Simulation summary

[HSE06 hybrid DFT] MgMnC2O6 [R-3, no. 148], -0.5% biaxial strain parallel to (10-10): lowest optical phonon at the zone centre (negative if imaginary) = 177.9 cm⁻¹
[PET-OMAD-S (machine-learned potential)] rock-salt InN [Fm-3m], -0.5% uniaxial strain along [111] (remark: without LO-TO splitting): top optical phonon = 298 cm⁻¹ [experimental value: InN (F-43m): highest zone-centre phonon 457 cm⁻¹ (film, Raman scattering)]